r2SCAN gives the (01-12) Ca3MgO6Zr surface in #167 a surface energy γ of 1.11 J m-2. r2SCAN gives Sc2Mg3Pb3 in P63/mcm a total magnetic moment per atom of 0.00 Bohr magnetons per atom. r²SCAN+rVV10 gives Bi3CsPb2Ti3 in #164 a shear modulus G of 17 GPa and a Young's modulus E of 42 GPa. r²SCAN+rVV10 gives the (001) surface of Ti2MoTe2S4 in P21/m a vacuum work function of 5.80 eV. r²SCAN+rVV10 gives Ca4Li10NaNbS20Si4 in #5 a density of 2.33 g/cm^3, a decomposition energy ΔE_d (compound minus competing phases) of 24 meV atom⁻¹ and a cohesive energy of the solid of 4.32 eV atom⁻¹. r²SCAN, harmonic gives GePt5Sc in #123 a r2SCAN-calculated lowest optical vibrational frequency at Γ (minus sign for imaginary modes) of 82 1/cm, a max. phonon frequency at q = 0 (r2SCAN, without NAC) of 252 1/cm, a DFT (r2SCAN) frequency of the lowest-lying period-doubling lattice mode (imaginary taken as negative) of 43 1/cm, a phonon ω_min (r2SCAN, negative if imaginary, else 0) of 0 1/cm, a r²SCAN maximum phonon frequency ω_max of 263 1/cm and a mean phonon wavenumber at the r²SCAN level of 146 1/cm. r²SCAN+rVV10 gives Ta2O5 in Cmmm a ΔH_f of -2.98 eV atom⁻¹. In the lab, Ta2O5 (β, orthorhombic) shows a formation enthalpy of -2047.3 kJ/mol. PET-MAD, anharmonic (SCPH), static frequency at 300 K, on a structure that the potential relaxed and DFT didn't gives MoO3 in R3c (temperature: 300) a static-limit frequency of the softest q = 0 optical phonon at 300 K from SCPH with a machine-learned force field of 90 1/cm. HSE06+D3 gives ordered MgSe0.2S0.8 in #160 an average volume per atom of 17.3 Å³ per atom. HSE06 gives BeO4Sr3 in #167 a computed direct gap E_g^dir of 4.88 eV. HSE06 predicts that chalcopyrite AgAlS2 in #122 has a computed direct gap E_g^dir of 3.16 eV. When it is measured, the band gap is 3.13 eV (single crystal, room-temperature gap). r2SCAN predicts that the (10-10) CuSe7SiY3 surface in #173 has a valence band maximum below the vacuum level of 5.56 eV.